Simulation summary

chalcopyrite CuTlTe2
functional: LDA
volume: 30.4 Å³/atom

γ-ZrH, biaxially strained by +0.8% in the (001) plane
functional: rSCAN
volume: 13.2 Å³/atom
experimental value: unstrained ZrH (P42/mmc): volume = 13.01 Å³/atom (diffraction)

KRhF6 (space group R-3), biaxially strained by -2% in the (10-10) plane
functional: PET-OMat-S (machine-learned potential)
volume: 15.6 Å³/atom

RuNiCu (space group Imm2)
functional: SCAN
volume: 11.7 Å³/atom

Li2Si3O7 (space group Pbcm), uniaxial strain ∥ [100]: +1.6%
functional: r2SCAN
volume: 12.0 Å³/atom
experimental value: unstrained Li2Si3O7 (Pbcm): volume = 11.95 Å³/atom (298 K, diffraction)

CaYAg2Ga4 (space group Amm2)
functional: PBEsol
volume: 19.1 Å³/atom

Hg2ZnSe2Te (space group I-4m2)
functional: r2SCAN
volume: 29.0 Å³/atom

K2BaMnV2O8 (space group P-3m1), biaxially strained by -2% in the (11-20) plane
functional: r2SCAN
volume: 14.4 Å³/atom
experimental value: unstrained K2BaMnV2O8 (P-3m1): volume = 15.02 Å³/atom (293 K, diffraction)

Ti5NbAl2C4 (space group P3m1)
functional: r2SCAN
volume: 12.8 Å³/atom

MoCo3Si4 (space group R3), biaxially strained by +3% in the (10-10) plane
functional: PBEsol
volume: 12.1 Å³/atom

Ba2Ag4InSn3 (space group P-4m2)
functional: PET-OMAD-S (machine-learned potential)
volume: 25.8 Å³/atom

Zr2Ta3Cr (space group R-3m)
functional: PET-OMat-S (machine-learned potential)
volume: 19.1 Å³/atom

Ge5Si4C (space group Imm2), P = 5 GPa
functional: PET-OMat-S (machine-learned potential)
volume: 18.6 Å³/atom

SnWS4 (space group P-4m2)
functional: PBEsol
volume: 20.1 Å³/atom

Ba3Ga4Ge2 (space group C2/m)
functional: r2SCAN
volume: 28.1 Å³/atom

CsRbH2Cl4 (space group I422)
functional: MACE-MPA-0 (machine-learned potential)
volume: 29.2 Å³/atom

L10 NiFe (space group P4/mmm), uniaxial strain ∥ [110]: +1.5%
functional: r2SCAN
volume: 11.2 Å³/atom
experimental value: unstrained NiFe (P4/mmm): volume = 11.49 Å³/atom (diffraction)

V2Al (space group Cmcm)
functional: TM
volume: 13.8 Å³/atom

FrCs3H4O4 (space group Cm)
functional: PET-MAD-S 1.6 (machine-learned potential)
volume: 18.9 Å³/atom

CoCu2In3 (space group P-3m1)
functional: rVV10
volume: 16.8 Å³/atom

In3GaBSb5 (space group R3m), -3% uniaxial strain along [0001]
functional: r2SCAN
volume: 30.1 Å³/atom

Ba5SnS6 (space group C2/m), -3% biaxial strain in the (100) plane
functional: PBEsol
volume: 29.5 Å³/atom

Ti2AlO (space group P6_3/mmc)
functional: GAM
volume: 12.9 Å³/atom

Fe3Co3Pd2 (space group P4mm), P = 6 GPa
functional: EAM (force field)
volume: 11.8 Å³/atom